silver zinc tin sulfide [Pmn2₁, no. 31]; PBEsol; bulk modulus: 65 GPa
Pt2Ni2GeSi3 [Pm]; LDA (remark: doubtful: it includes the strain energy of another functional's geometry); formation energy: -0.59 eV per atom
titanium orthosilicate [Cmmm, no. 65]; HSE06; theoretical band gap: 2.68 eV
L21 InAu₂Lu, +3% biaxial strain in the (001) plane; PBEsol; density of states within about 0.2 eV of the Fermi level: 0.395 states/eV per atom; mean Fermi velocity: 8.630 10⁵ m/s
TaW6 [I4/mmm]; EAM (force field); elastic constant C44: 148.5 GPa
Ta₂Sn intermetallic [P6₃/mmc, no. 194]; MACE-MPA-0 (machine-learned potential); formation energy: 0.13 eV per atom
MgLi₂Sb₂O₇ [I4/mmm, no. 139], at 12 GPa; PBE; hole mass (harmonic mean over directions): 1.458 m_e
layered LCO, +1% uniaxial strain along [0001]; PBE; mean transverse strain: -0.142 %
MgZn3O4 [P3m1], -1% uniaxial strain along [0001]; GW (G0W0@PBE); theoretical smallest direct gap: 2.567 eV [experiment: Mg0.25Zn0.75O (alloy, wurtzite, P63mc): band gap 3.8 eV (film, 300 K, optical absorption)]
MnCd intermetallic [Pm3̄m, no. 221]; r2SCAN (remark: not the ground state; without LO-TO splitting); highest zone-center phonon frequency: 166 cm⁻¹
GaAl3N4 [Pm]; GW (G0W0@PBE); theoretical smallest direct gap: 5.027 eV [experiment: Al0.75Ga0.25N (alloy, wurtzite, P63mc): band gap 5.25 eV (film, 300 K, deep-UV photoluminescence)]
SnHfO4 [P-421m]; PBE; volume: 12.7 Å³ per atom